## c-BN, -1.5% [111] uniaxial strain, lateral dimensions fixed
PBE0-1/3 results
calculated min. direct gap: 12.07 eV
experiment: BN (hexagonal (layered), P63/mmc): smallest direct gap 6.42 eV (film, 300 K, photocurrent excitation spectroscopy)

## ScYN2 in Pmmn
HSE12 results
calculated min. direct gap: 1.330 eV

## hexagonal barium magnesium oxide (BaMg7O8) in P-6m2
DFT (r2SCAN) results
hole conductivity effective mass (directional harmonic mean): 1.317 m0

## hexagonal CrSi2, under uniaxial strain of +3% in the [11-20] direction
MACE-MPA-0 (machine-learned potential) results
strain energy: 10.04 meV/atom
stress along the uniaxial loading direction (positive for tension): 8.852 GPa

## RePtMo2S8 in P-6m2
HSE06+D3(BJ) results
N(E) within ~0.4 eV of EF: 0.293 states/eV per atom
spin polarization P close to the Fermi level: 30.64 %
largest single-site spin moment (m_max): 0.662 μB

## orthorhombic La-Ir-Pt compound LaIrPt in Imma
hybrid DFT (HSE06) results
formation energy: -0.98 eV/atom

## monoclinic scandium niobium oxide (ScNbO4) in C2/m
DFT-PBEsol results
electron effective mass: 1.00 m0

## Ba2NF in R-3m, +2.4% biaxial strain in the (0001) plane
DFT (r2SCAN) results
volume: 23.5 Å3/atom